Calculations on RbBi2NbSe6 (#12) with r2SCANh (remark: doubtful) yield a theoretical direct gap Eg,dir of 0.793 eV.
Calculations on Cs2Na2HfS4 (#21) with PBE0 yield a theoretical direct gap Eg,dir of 4.843 eV.
Calculations on Hg2MgSeTe2 (#156) with HSE06 yield a theoretical direct gap Eg,dir of 0.587 eV.
Calculations on SrCaHf2O6 (#123) with PBE0@PBE yield a theoretical direct gap Eg,dir of 6.613 eV.
With LDA, we obtain for Al2Se3 (aluminium selenide) (#33) a theoretical direct gap Eg,dir of 0.845 eV. Measurements on Al2Se3 (defect wurtzite, P63mc) find a band gap of 3.1 eV (300 K).
With SCAN0, we obtain for Al4NP2As (#156) a theoretical direct gap Eg,dir of 1.413 eV.
Calculations on rocksalt strontia with DD-r2SCANH yield a theoretical direct gap Eg,dir of 5.988 eV. In experiments on it, the smallest direct gap is 5.79 eV (at X, at an unstated temperature, by optical measurements, on a single crystal).
Calculations on ScCuOS (#166) with r2SCAN yield a theoretical direct gap Eg,dir of 1.955 eV.
With B3PW91, we obtain for Ni2Se3 (#63) a theoretical direct gap Eg,dir of 1.750 eV and a median optical transition energy E_med of 3.765 eV.
Calculations on InBr (indium(I) bromide) (#63) with LDA yield a theoretical direct gap Eg,dir of 0.919 eV. Experimentally, it has a smallest direct gap of 2.33 eV (2 K, polarised reflection).
With BLYP, we obtain for Ge2SnSiO8 (#47) (+2% axial strain along [001] at fixed cross-section) a theoretical direct gap Eg,dir of 1.195 eV.
With PBEsol, we obtain for Cs2H2SSe (#2) (at 1.5 GPa) a theoretical direct gap Eg,dir of 2.594 eV.
With PBEsol, we obtain for Ag4CuAuNb2Te8 (#119) a theoretical direct gap Eg,dir of 1.164 eV.
Calculations on NaNCO (#63) (at 8 GPa) with GLLB-SC yield a theoretical direct gap Eg,dir of 7.581 eV.
With r2SCAN, we obtain for LaTaO4 (Cmc21) a theoretical direct gap Eg,dir of 3.940 eV.
Calculations on InGaZnO4 (IGZO) (#160) ((10-10) plane strained biaxially by +1%) with HSE06 yield a theoretical direct gap Eg,dir of 2.908 eV, an energy relative to the unstrained structure of 1.847 meV/atom and a ⟨σ∥⟩ (tension positive) of 2.576 GPa. In experiments on unstrained InGaZnO4 (R-3m), the band gap is 3.27 eV (powder, optical gap).
With PBEsol, we obtain for Cd3Sn3S4Se2 (#12) (remark: doubtful: the gap is so narrow that the bands may be crossed or inverted) a theoretical direct gap Eg,dir of 0.504 eV.
With HSE12, we obtain for Ga4Si2TeSe (#82) (at 4 GPa) a theoretical direct gap Eg,dir of 1.710 eV.
Calculations on MgHg2STe2 (Cm) with HSE06 yield a theoretical direct gap Eg,dir of 0.847 eV and a harmonic average of the effective mass of holes over crystal directions of 0.195 m₀.
Calculations on Nb3VSe10 (#6) ((001) plane strained biaxially by +1%) with HSE03 yield a theoretical direct gap Eg,dir of 0.284 eV.
Calculations on C7H3F2As (#11) (at 2 GPa) with r2SCAN+D3(BJ) (remark: doubtful: the cell isn't fully relaxed) yield a theoretical direct gap Eg,dir of 2.538 eV.
Calculations on Li2SrSnSe4 (#121) with B3PW91 yield a theoretical direct gap Eg,dir of 3.032 eV.
Calculations on β-magnesium molybdate (#12) with r2SCANh yield a theoretical direct gap Eg,dir of 5.140 eV. In the lab, it shows an optical gap of 4.97 eV (the energy at which the edge's Urbach tails converge, from 100 to 500 K, by optical absorption, on a single crystal).
Calculations on stannite Cu2CdGeSe4 (I-42m) (-2% biaxial strain in the (001) plane) with HSE06 yield a theoretical direct gap Eg,dir of 0.906 eV. Experimentally, unstrained Cu2CdGeSe4 (I-42m) has a band gap of 1.29 eV (300 K).
Calculations on La2STeH2 (P-3m1) (+3% uniaxial strain along [1-100]) with GW (G₀W₀@r2SCAN) yield a theoretical direct gap Eg,dir of 2.911 eV.
Calculations on Tl2HgSnS4 (#5) with PBEsol yield a theoretical direct gap Eg,dir of 1.187 eV.
With optB86b-vdW, we obtain for C5H3ClN2O2 (P1) (at 2 GPa) a theoretical direct gap Eg,dir of 2.584 eV.
Calculations on CaTiH6 (#148) with HSE06 yield a theoretical direct gap Eg,dir of 0.178 eV.
Calculations on Ag2CaCl4 (#12) (lattice fixed to that of Ag2CaBr4) with DD-r2SCANH yield a theoretical direct gap Eg,dir of 5.378 eV.
Calculations on Li2PbGeSe4 (#121) with evGW@r2SCAN yield a theoretical direct gap Eg,dir of 2.640 eV.
With HLE16, we obtain for NaInSb (P1) a theoretical direct gap Eg,dir of 0.557 eV.
Calculations on Rn (Fm-3m) (started as fcc) with HSE06+D3 yield a theoretical direct gap Eg,dir of 6.067 eV, a VRH shear modulus G of 0.94 GPa, an isotropic Young's modulus in the Voigt–Reuss–Hill (VRH) scheme of 2.39 GPa, a C11 of 2.42 GPa, a C12 of 1.37 GPa and a C44 of 1.40 GPa.